DFT results

K3AlO3 in C2/m, Pb on the Al site, 1 out of 4
functional: HSE06
calculated largest spacing between adjacent energy levels near the Fermi level: 1.788 eV
calculated highest occupied to lowest unoccupied eigenvalue gap: 1.462 eV
net spin magnetic moment per cell: 1 μB
highest spin magnetic moment among all atomic sites: 0.241 μB

BiNbO4 in P-1, Ru on the Nb site (site 1 of 2), 1 out of 4
functional: B3LYP
calculated largest spacing between adjacent energy levels near the Fermi level: 2.311 eV
calculated highest occupied to lowest unoccupied eigenvalue gap: 2.311 eV
net spin magnetic moment per cell: 3 μB
highest spin magnetic moment among all atomic sites: 1.581 μB
measured: undoped BiNbO4 (P-1): band gap 3.36 eV (powder, diffuse reflectance)

Cd5Hg2ZnS8 in Cm
functional: HSE06
calculated largest spacing between adjacent energy levels near the Fermi level: 1.769 eV
calculated highest occupied to lowest unoccupied eigenvalue gap: 1.769 eV

CsTiO6I in P312, neutral native O interstitial, 27-atom simulation cell
functional: HSE06
calculated largest spacing between adjacent energy levels near the Fermi level: 3.504 eV
calculated highest occupied to lowest unoccupied eigenvalue gap: 3.504 eV

K2CdO2 in Pbcn
functional: HSE06
calculated largest spacing between adjacent energy levels near the Fermi level: 2.695 eV
calculated highest occupied to lowest unoccupied eigenvalue gap: 2.695 eV

MgCd5HgTe7 in P1
functional: HISS
calculated largest spacing between adjacent energy levels near the Fermi level: 1.772 eV
calculated highest occupied to lowest unoccupied eigenvalue gap: 1.772 eV

SrAgP in P63/mmc, Sb on the P site, 1 out of 8
functional: HSE06
calculated largest spacing between adjacent energy levels near the Fermi level: 0.803 eV
calculated highest occupied to lowest unoccupied eigenvalue gap: 0.803 eV

LiNi2IO6 in R3
functional: SCAN+rVV10
calculated largest spacing between adjacent energy levels near the Fermi level: 1.734 eV
calculated highest occupied to lowest unoccupied eigenvalue gap: 1.734 eV

TlZnCl3 in Cc, I on the Cl site (site 2 of 3), 1 out of 18
functional: HSE06
calculated largest spacing between adjacent energy levels near the Fermi level: 4.863 eV
calculated highest occupied to lowest unoccupied eigenvalue gap: 4.863 eV

MgCd2SSe2 in Cmc21
functional: SCAN0
calculated largest spacing between adjacent energy levels near the Fermi level: 3.410 eV
calculated highest occupied to lowest unoccupied eigenvalue gap: 3.410 eV

beta-Sr2SiO4, Ru on the Si site, 1 out of 4
functional: B3LYP
remark: doubtful
calculated largest spacing between adjacent energy levels near the Fermi level: 2.992 eV

Cd3ZnS3Te in P1, neutral Zn vacancy (next to 4 S), 32-atom cell
functional: r²SCAN
calculated largest spacing between adjacent energy levels near the Fermi level: 1.407 eV
calculated highest occupied to lowest unoccupied eigenvalue gap: 0.000 eV

ordered In0.5Al0.5N in Pm, Si on the N site (site 3 of 8), 1 out of 16
functional: DD-PBE0
remark: doubtful
calculated largest spacing between adjacent energy levels near the Fermi level: 0.543 eV
measured: In0.5Al0.5N (alloy, wurtzite, P63mc): optical gap 2.56 eV (film, sputtered on sapphire, degenerate n-type 10^20-10^21 cm-3, Burstein-Moss shifted)

In4Ga3AlP8 in Pm
functional: LDA
calculated largest spacing between adjacent energy levels near the Fermi level: 0.747 eV
calculated highest occupied to lowest unoccupied eigenvalue gap: 0.747 eV

TeO2 in P212121, Mn substituting for Te, 1 in 8
functional: RS-DDH
calculated largest spacing between adjacent energy levels near the Fermi level: 2.996 eV
calculated highest occupied to lowest unoccupied eigenvalue gap: 2.996 eV
net spin magnetic moment per cell: 3 μB
highest spin magnetic moment among all atomic sites: 2.804 μB
measured: undoped TeO2 (α, P41212): optical gap 3.75 eV

Li2CuO2 in C2/m, S on the O site, 1 out of 12
functional: r²SCAN0
remark: doubtful
calculated largest spacing between adjacent energy levels near the Fermi level: 3.678 eV